Simulation summary

## InGaSb2 (space group I-42d, tetragonal)
PET-MAD-S 1.6 (machine-learned potential) results
volume: 31.8 Å³ per atom

## Pt3SSe5 (space group P3m1, trigonal)
rVV10 results
volume: 21.3 Å³ per atom

## CaPbC4N4S4 (space group C2, monoclinic)
DFT (PBEsol) results
volume: 17.5 Å³ per atom

## CuAlO2 (space group Pna21)
DFT (r2SCAN) results
volume: 11.0 Å³ per atom
experiment: CuAlO2 (R-3m): volume = 10.04 Å³/atom (diffraction)

## CoZnSi (space group P21/m, monoclinic)
DFT (PBEsol) results
volume: 13.3 Å³ per atom

## Cs2InAs (space group Amm2, orthorhombic)
hybrid DFT (HSE06) results
volume: 44.7 Å³ per atom

## Hf2Rh2AsP (space group P-4m2)
DFT (PBEsol) results
volume: 17.6 Å³ per atom

## Ag2CdZrS4 (space group I-42m, tetragonal)
mBEEF results
volume: 25.1 Å³ per atom